## WC-type NNb, biaxial ε_∥ = -3.6%, (10-10) plane
LDA results
computed band gap E_g: 0.00 eV
observed: unstrained NNb (Fm-3m): band gap 0 eV (a metal, no gap)

## monoclinic AsGa4P2Sb (Cm), [100]–[010] shear strain: +0.75%
PBE results
computed band gap E_g: 0.00 eV

## monoclinic Ge3Ir3PdSi (Pm), keeping the PdNi3SiGe3 lattice
LDA results
computed band gap E_g: 0.00 eV

## cinnabar-type HgTe
GW (G0W0 from PBEsol) results
computed band gap E_g: 1.08 eV
observed: HgTe (F-43m): band gap 0 eV (a semimetal, at an unstated temperature)

## orthorhombic Mo3Te8W (Pmm2), +1% uniaxial deformation along [100]
HSE06@PBE results
computed band gap E_g: 1.09 eV

## monoclinic GeHfSi3Ti (Cm)
revTPSS results
computed band gap E_g: 0.00 eV

## hexagonal AgAuLi2Sn2 (P-6m2), biaxial ε_∥ = -2%, (0001) plane
PBE results
computed band gap E_g: 0.00 eV

## tetragonal Cu2HgTe4Ti (I-42m), keeping the Cu2HgSiTe4 lattice
r2SCAN results
remark: doubtful: the gap is so narrow that the bands may be crossed or inverted
computed band gap E_g: 0.10 eV

## BaPtSi3 (I4mm), -1.5% uniaxial strain along [001]
PBEsol results
computed band gap E_g: 0.00 eV
observed: unstrained BaPtSi3 (I4mm): band gap 0 eV (a metal, no gap)

## monoclinic AlAs4Ga3 (Pm), biaxially strained by +2% in the (001) plane, cell otherwise fixed
HSE06@PBE results
computed band gap E_g: 1.17 eV
observed: Ga0.75Al0.25As (alloy, F-43m): band gap 1.81 eV (film, 300 K, direct, reflectivity)

## cubic AgAlCs2F6 (Fm-3m)
PBE results
computed band gap E_g: 3.52 eV

## rhombohedral F4LiSc (R-3m)
LDA results
computed band gap E_g: 5.83 eV

## AgNbO3 (P4/mbm)
HSE06@PBE results
computed band gap E_g: 2.80 eV
observed: AgNbO3 (phase not stated): band gap 2.9 eV

## perovskite-type NbO3Rb (Amm2)
PBE0 results
computed band gap E_g: 4.27 eV

## monoclinic BaO3P (P2_1/c)
HSE06@PBE results
computed band gap E_g: 6.63 eV

## monoclinic AlAs3PSb3 (Pm), keeping the In3AlPAs3 lattice
HSE06 results
computed band gap E_g: 0.00 eV

## hexagonal C2TaV (P-6m2), +1% uniaxial deformation along [0001]
PBE results
computed band gap E_g: 0.00 eV

## Ga3AlAs2Sb2 (Pmm2)
PBE results
computed band gap E_g: 0.00 eV

## rhombohedral As2B3In2N3 (R3m), at 4.5 GPa
rVV10 results
computed band gap E_g: 0.00 eV

## Al8P7Sb (Cm)
PBE+D3(BJ) results
computed band gap E_g: 0.56 eV

## TiCl2 (Fm-3m)
r2SCAN results
computed band gap E_g: 1.86 eV

## tetragonal Mn2NaO6Sc (I-42m)
PW91 results
remark: not the ground state
computed band gap E_g: 0.00 eV

## cubic BiFeRu2 (Fm-3m), keeping the Ru2FeSn lattice
BLYP results
computed band gap E_g: 0.00 eV

## orthorhombic B2NP (Cmm2), at 1 GPa
PBEsol0 results
computed band gap E_g: 1.79 eV

## hexagonal SeTeW (P-6m2)
HSE06@PBE results
computed band gap E_g: 1.13 eV

## trigonal GaInN2 (P3m1), keeping the InAlN2 lattice
GW (G0W0 from PBE) results
computed band gap E_g: 0.74 eV
observed: In0.5Ga0.5N (alloy, wurtzite, P63mc): band gap 1.75 eV (film, 295 K, optical absorption)

## CoAgAl2 (P4/mmm), -2.4% biaxial strain in the (001) plane
r2SCAN results
computed band gap E_g: 0.00 eV

## beta-tridymite O2Si, -0.8% uniaxial deformation along [0001]
RPBE results
computed band gap E_g: 5.93 eV
observed: unstrained O2Si (phase not stated): band gap 9.0 eV (300 K)

## hexagonal Ca6MnN5 (P6_3/mcm), antiferromagnetic order between adjacent (0001) planes
HSE06 results
computed band gap E_g: 2.43 eV

## cubic H6Na2Pt (Fm-3m), biaxial ε_∥ = +2%, (001) plane
HSE06@PBE results
computed band gap E_g: 4.39 eV

## monoclinic Li3Ni2O6Sb (C2/c), biaxially strained by +1.5% in the (100) plane, cell otherwise fixed
PBE results
remark: doubtful
computed band gap E_g: 0.48 eV

## trigonal Ga8SSe3Te4 (P3m1)
HSE06@PBE results
computed band gap E_g: 0.77 eV